First-principles data

## La₃GaOS₅ [Pnma]
r2SCAN meta-GGA results
atomic volume: 22 Å³/atom
observed: volume 21.67 Å³/atom (diffraction)

## BiCuSe<sub>2</sub> [Pnma, No. 62], at 300 K
r2SCAN+rVV10 results
frequency at which the normalised accumulated lattice thermal conductivity for 100 nm crystallites reaches 50%: 30 1/cm
frequency at which the normalised accumulated lattice thermal conductivity for 100 nm crystallites reaches 90%: 66 1/cm

## La2Ag2O2TeSe [P4mm]
r2SCAN meta-GGA results
low-frequency dielectric constant: 21

## CsTbSiS<sub>4</sub> [P2<sub>1</sub>2<sub>1</sub>2<sub>1</sub>, No. 19]
r2SCAN+rVV10 results
remark: without LO-TO splitting
highest phonon wavenumber at q = 0 (without LO–TO splitting): 571 1/cm

## Cu2InAlSe4 [I-4]
r2SCAN meta-GGA results
r.m.s. amplitude of thermal vibration of Cu along the c-axis at T = 298 K: 0.132 Å
root-mean-square displacement of copper perpendicular to the c axis at 298 K: 0.136 Å
r.m.s. amplitude of thermal vibration of In along the c-axis at T = 298 K: 0.106 Å
root-mean-square displacement of indium perpendicular to the c axis at 298 K: 0.109 Å
r.m.s. amplitude of thermal vibration of Al along the c-axis at T = 298 K: 0.098 Å
root-mean-square displacement of aluminum perpendicular to the c axis at 298 K: 0.101 Å

## K6InTe4Cl [P63mc]
r2SCAN+rVV10 and r2SCAN results
remark: signs depend on the cell's orientation
e<sub>15</sub>: -0.07 C/m2
e<sub>31</sub>: 0.04 C/m2
e<sub>33</sub>: -0.36 C/m2

## Ag<sub>2</sub>HgGeSeS<sub>3</sub> [Cm, No. 8], p-type conduction
HSE06 + SOC results
thermoelectric power at 900 K and a carrier density of 1e+18 cm⁻³: 690 μV/K
thermoelectric power at 900 K and a carrier density of 1e+19 cm⁻³: 554 μV/K
thermoelectric power at 900 K and a carrier density of 1e+20 cm⁻³: 358 μV/K
thermoelectric power at 900 K and a carrier density of 1e+21 cm⁻³: 170 μV/K

## SnTaNbO<sub>6</sub> [Cm, No. 8], p-type conduction
HSE06 + SOC results
thermoelectric power at 900 K and a carrier density of 1e+18 cm⁻³: 790 μV/K
thermoelectric power at 900 K and a carrier density of 1e+19 cm⁻³: 592 μV/K
thermoelectric power at 900 K and a carrier density of 1e+20 cm⁻³: 393 μV/K
thermoelectric power at 900 K and a carrier density of 1e+21 cm⁻³: 197 μV/K

## CdI2-type SnSe<sub>2</sub>
r2SCAN+rVV10 results
thermal pressure coefficient along the a axis at 300 K: 1.6 MPa/K
∂P<sub>b</sub>/∂T at constant strain at 300 K: 1.6 MPa/K
∂P<sub>c</sub>/∂T at constant strain at 300 K: 0.61 MPa/K

## IrSbSe4 [C2/m]
r2SCAN+rVV10 results
mean phonon frequency ⟨ω⟩ for Ir atoms: 149 1/cm
mean phonon frequency ⟨ω⟩ for Sb atoms: 146 1/cm
mean phonon frequency ⟨ω⟩ for Se atoms: 167 1/cm

## Ba<sub>2</sub>Se<sub>3</sub>S [P1, No. 1]
r2SCAN+rVV10 results
square root of the per-axis mean-square displacement (MSD) of Ba at 0 K: 0.042 Å
square root of the per-axis mean-square displacement (MSD) of Se at 0 K: 0.049 Å
square root of the per-axis mean-square displacement (MSD) of S at 0 K: 0.061 Å

## GeS<sub>2</sub> [I-42d, No. 122]
r2SCAN meta-GGA results
wavenumber of the most intense Raman band: 299 1/cm
area fraction of the most intense Raman line in per cent: 65
Raman efficiency of the strongest peak: 2100 ×10⁻⁹ per cm per sr
total Raman efficiency S<sub>tot</sub>: 3200 ×10⁻⁹ per cm per sr
directionally averaged high-frequency permittivity: 5.32